PET-OMAD-S (machine-learned potential) run on monoclinic AlIn3P2AsSb [Cm] finished: longitudinal speed of sound in a polycrystal = 4.349 km/s, transverse speed of sound in a polycrystal = 2.316 km/s, elastic Debye temperature = 257.3 K
WC run on hexagonal Nb3CN2 [P6_322] (remark: doubtful: it includes the strain energy of another functional's geometry) finished: energy of mixing from NbN and NbC in the P63/mmc structure = -20.19 meV/atom
LDA run on tetragonal indium lithium oxide (InLiO) [P4/mmm], neutral vacant In site, simulation box of 24 atoms finished: density of states within about 0.4 eV of the Fermi level = 0.203 states/eV per atom
PBE run on cubic intermetallic Co4Al3Ga [Im-3m] finished: formation energy = -0.51 eV per atom
HSE06+D3(BJ) run on ε-In2S3, (0001)-oriented surface, film 8.8 angstroms in thickness finished: electron affinity = 4.76 eV
PBE run on monoclinic Al4As3F3 [Cm] finished: lowest optical phonon at the zone centre (negative if imaginary) = -80.17 cm⁻¹, mean electronic relative permittivity = 6.519, long-wavelength refractive index (mean over directions) = 2.553
r2SCAN run on monoclinic intermetallic In6Al [C2/m], (1 0 0)-oriented surface, film 11.7 angstroms in thickness finished: surface energy = 0.37 J/m²
optB86b-vdW run on HfGeO4 [Cmmm], (100) surface, 13.1 Å film (remark: doubtful: it includes the strain energy of another functional's geometry) finished: surface energy = 1.18 J/m²
r²SCAN+D4 run on rhombohedral MgSbSe3 [R-3] finished: calculated band gap = 1.31 eV
r2SCAN run on tetragonal scandium gold tin germanide (Sc2Au2SnGe) [P-4m2] finished: elastic Debye temperature = 282.6 K
r²SCAN+D3(BJ)-ATM run on orthorhombic LaScO3 [Pnma], (001) surface, 11.3 Å film finished: surface energy = 1.47 J/m²
PBE+D3(BJ) run on trigonal tin platinum selenide (SnPtSe4) [P-3m1], P at the Se position (next to 3 Pt), with 25% phosphorus finished: lattice constant a = 3.808 Å, lattice constant c = 10.16 Å, mean distance from the doped site to its 3 nearest neighbours = 2.399 Å, change in volume per atom = -5.654 %
r²SCAN+rVV10 run on Nb6AlGa [Pm-3] finished: density of states within about 0.4 eV of the Fermi level = 1.181 states/eV per atom, energy of mixing from Nb3Ga and Nb3Al in the Pm-3n structure = -4.091 meV/atom
PBEsol run on triclinic Hf5ZrCN5 [P1] finished: lattice constant a = 3.204 Å, lattice constant b = 5.550 Å, lattice constant c = 8.472 Å
PBEsol run on monoclinic intermetallic TaNbAl6 [C2/m], (0 1 0)-oriented surface, film 3.8 angstroms in thickness finished: work function = 4.25 eV
PET-MAD-S 1.6 (machine-learned potential) run on hexagonal tantalum tungsten molybdenum nitride (TaW2Mo2N5) [P-6m2], neutral vacant Ta site, 40-atom supercell, referenced to the pure elements finished: formation energy = 0.78 eV
PBE+D3 run on rhombohedral indium aluminum sulfide (InAlS3) [R-3], (10-10)-oriented surface, film 7.3 angstroms in thickness finished: ionization energy = 6.42 eV
LDA run on orthorhombic tungsten molybdenum nitride (WMoN2) [Pmm2] finished: lattice constant a = 2.835 Å, lattice constant b = 2.837 Å, lattice constant c = 4.919 Å
PBEsol run on cubic Si7C [P-43m] finished: volume = 17.2 Å³ per atom
PBEsol0 run on coloradoite (HgTe), Bi at the Te position, with 12.5% bismuth (remark: doubtful: the k-mesh, or the interpolation on it, may be too coarse) finished: calculated gap between filled and empty levels = 0.000 eV, net spin moment of the cell = 0.500 μB, largest spin moment on one atom = 0.130 μB
PBE+D3(BJ) run on monoclinic tantalum palladium sulfide (Ta2PdS6) [C2/m] finished: lattice constant a = 11.59 Å, lattice constant b = 3.245 Å, lattice constant c = 9.840 Å; vs lab value: a = 11.787, b = 3.272, c = 9.971 Å (diffraction, on the paper's own axes)
PBEsol run on hexagonal intermetallic AgCuAl2 [P-6m2], (11-20)-oriented surface, film 5.7 angstroms in thickness finished: surface energy = 1.11 J/m²
PBE run on PdTiMoS6 [Cm] (remark: doubtful: it includes the strain energy of another functional's geometry) finished: formation energy = -0.69 eV per atom
PBE run on orthorhombic Ag2PAs2Br [Pmn2_1], (1 0 0)-oriented surface, film 5.6 angstroms in thickness (remark: doubtful: the cells may differ in a second way, such as a distortion that only some of them made, so their differences needn't come from the stated change) finished: mean distance to the nearest neighbour = 2.433 Å, distance between the film's outermost nuclei = 4.386 Å, shortest distance between two atoms = 2.214 Å